First-principles data

Calculations on Tb$_4$NiGa$_6$Ge$_6$ in Im$\bar{3}$m with PBE yield a cell length a of 8.677 Å.

With HSE06@PBE, we obtain for CdZnW$_2$O$_8$ in P2 (uniaxial strain ∥ [010]: +3%) a calculated VBM–CBM gap of 4.6 eV.

Calculations on iron monotelluride in Cmme with rev-vdW-DF2 yield a calculated VBM–CBM gap of 0.0 eV.

With PBEsol, we obtain for ZrTi$_3$Mo$_4$Si$_8$ in C2 a shortest Mo–neighbor distance in the first coordination shell of 2.529 Å and a distance from Mo to its farthest first-shell neighbor of 2.980 Å.

With optB88-vdW, we obtain for AgCu$_2$AuSn$_2$ in I4mm (biaxially strained by +2% in the (100) plane, cell otherwise fixed) a mean density of states in a window of roughly ±0.2 eV centred on E$_F$ of 0.353 states/eV per atom.

Calculations on NbMoSe$_2$S$_2$ in P3m1 with LDA yield a calculated VBM–CBM gap of 0.0 eV.

With PBE, we obtain for trinickel nitride in P6$_3$22 an enthalpy of formation of 0.1 eV/atom.

With r2SCAN, we obtain for KLiTa$_2$O$_6$ in R3 (biaxially strained by -1.5% in the (0001) plane) a ΔE vs. the undeformed cell of 3.366 meV/atom and a half-trace of the in-plane stress tensor (compression negative) of -2.927 GPa.

Calculations on YLuO$_3$ in R32 with PBE (remark: doubtful) yield a direction-averaged hole mass m$_h$ (harmonic mean) of 2.003 m_0.

Calculations on MgZnSe2 in Cm with HSE06@PBE yield a calculated direct band gap of 2.828 eV.

Calculations on CaPbSn$_2$O$_6$ in P4/mmm with PBEsol (remark: doubtful) yield a direction-averaged hole mass m$_h$ (harmonic mean) of 1.186 m_0.

With PBEsol, we obtain for lead aluminate in Ama2 a theoretical density of 5.437 g/cm^3, an average distance from each atom to its closest neighbor of 1.838 Å, a cell length a of 8.466 Å, a b-axis lattice constant of 9.210 Å, a unit-cell edge length c of 5.095 Å and an average of the 4 shortest interatomic distances from the Al site of 1.765 Å. When it is measured, a = 8.458, b = 9.234, c = 5.07 Å (diffraction, on the paper's own axes). When PbAl2O4 (P21) is measured, the density is 5640 kg/m³.